Calculated properties

Task: estimate the r²SCAN+SOC result for Cu4AgTi (F-43m).
Answer: density of states within about 0.2 eV of the Fermi energy 0.656 states/eV per atom

Q: What does HSEsol+SOC give for 2H-TaS2 (uniaxial [1-100] strain of +1.5%)?
A: The density of states within about 0.2 eV of the Fermi energy is 0.528 states/eV per atom.

Q: What does r2SCAN meta-GGA give for Hf5Si (R32)?
A: The density of states within about 0.2 eV of the Fermi energy is 0.582 states/eV per atom.

Q: What does M06-SX give for Ni2YP2 (P-3m1) (in the unit cell of ScNi2P2)?
A: The density of states within about 0.2 eV of the Fermi energy is 0.339 states/eV per atom.

In the lab, SnCo2Ti (Fm-3m) shows an ordered moment of 1.03 μB (for Co, Moment per Co).
Task: estimate the MS2 result for full-Heusler SnCo2Ti.
Answer: density of states within about 0.2 eV of the Fermi energy 0.227 states/eV per atom, Fermi-surface average of v_F 4.451 10⁵ m/s, spin polarization around the Fermi energy 99.71 % and maximum site-projected spin moment 1.168 Bohr magnetons

Q: What does DFT (PBEsol) give for PdCo8 (I4/mmm) (+3% biaxial strain in the (001) plane, other dimensions held)?
A: The density of states within about 0.2 eV of the Fermi energy is 1.096 states/eV per atom, the spin polarization around the Fermi energy is -72.43 %, the maximum site-projected spin moment is 1.775 Bohr magnetons, the E_strained − E_unstrained is 29.18 meV atom⁻¹ and the avg. in-plane stress (+ = tension) is 13.00 GPa.

Experiment gives Ge (Fd-3m) a shear modulus of 54.8 GPa, a Young's modulus of 132 GPa, a C11 of 128.5 GPa (300 K), a C12 of 48.23 GPa (single crystal, 298 K) and a C44 of 67 GPa (cubic, single crystal, 298 K, adiabatic).
Q: What does DFT (PBEsol) give for diamond-cubic Ge (Fd-3m)?
A: The density of states within about 0.2 eV of the Fermi energy is 0.018 states/eV per atom, the shear modulus (VRH average) is 47.99 GPa, the Young's modulus (Voigt–Reuss–Hill average) is 116.4 GPa, the elastic constant C11 is 114.7 GPa, the elastic constant C12 is 43.96 GPa and the elastic constant C44 is 58.87 GPa.

Q: What does r2SCAN meta-GGA give for GeSi6C (P-42m) (in the unit cell of SnSi6C)?
A: The density of states within about 0.2 eV of the Fermi energy is 0.041 states/eV per atom.

Q: What does SCAN give for TiIrRhPt (Pmmm)?
A: The density of states within about 0.2 eV of the Fermi energy is 0.382 states/eV per atom and the Fermi-surface average of v_F is 5.843 10⁵ m/s.

Q: What does r2SCAN meta-GGA give for Co2C (Pnnm)?
A: The density of states within about 0.2 eV of the Fermi energy is 0.889 states/eV per atom, the direction-averaged Drude plasma frequency is 3.698 eV and the (ρλ)_avg over directions is 9.470 10⁻¹⁶ Ω m².

Q: What does HSE06 hybrid DFT give for CdAuAgMgCa (C222_1) (in the unit cell of CaMgAgAuZn)?
A: The density of states within about 0.2 eV of the Fermi energy is 0.413 states/eV per atom.

Task: estimate the LDA (VWN) result for PbS2 (R-3m).
Answer: density of states within about 0.2 eV of the Fermi energy 0.517 states/eV per atom

Task: estimate the HSE06 hybrid DFT result for η-Sn4Au (Ccce) ((010) in-plane biaxial strain of +1.6%, no out-of-plane cell relaxation).
Answer: density of states within about 0.2 eV of the Fermi energy 0.408 states/eV per atom, E_strained − E_unstrained 4.823 meV atom⁻¹ and avg. in-plane stress (+ = tension) 1.906 GPa

Task: estimate the DFT (PBEsol) result for ZnCuIr2 (P4mm) (uniaxial [100] strain of -1.5%).
Answer: density of states within about 0.2 eV of the Fermi energy 0.671 states/eV per atom, Fermi-surface average of v_F 3.737 10⁵ m/s, E_strained − E_unstrained 2.587 meV atom⁻¹ and uniaxial stress (+ tensile, − compressive) -4.666 GPa

Task: estimate the r2SCAN meta-GGA result for YTiAg4 (Cmmm).
Answer: density of states within about 0.2 eV of the Fermi energy 0.380 states/eV per atom, spin polarization around the Fermi energy 0.55 %, maximum site-projected spin moment 1.076 Bohr magnetons, direction-averaged Drude plasma frequency 3.526 eV and (ρλ)_avg over directions 21.28 10⁻¹⁶ Ω m²

Task: estimate the DFT (PBEsol) result for W2RuNi (Pmm2) (+2% uniaxial strain along [001], other dimensions held) (remark: doubtful: the average over energy may be far from the value at the Fermi level itself, and can even change the other way).
Answer: density of states within about 0.2 eV of the Fermi energy 0.938 states/eV per atom